DFT results

formula; space group; case; theory; remark; result; lab value
matlockite-type PbFBr; -; I(Br), site fraction 1/8; DFT (PBEsol); -; ΔE_sub 0.54 eV; -
RhGe; Pnma; -; DFT (PBEsol); -; V/N 14.9 Å3/atom; volume 15.01 Å³/atom (diffraction)
TaNb2CN2; Immm; (001) facet, film thickness 18.9 Å; PET-MAD-S 1.6 (machine-learned potential); -; surface energy σ 1.83 J/m^2; -
Hf2GeN4; Imma; -; vdW-DF-C09; doubtful: it includes the strain energy of another functional's geometry; formation energy referenced to the Fd-3m phases of Ge3N4 and Hf3N4 150.0 meV/atom; -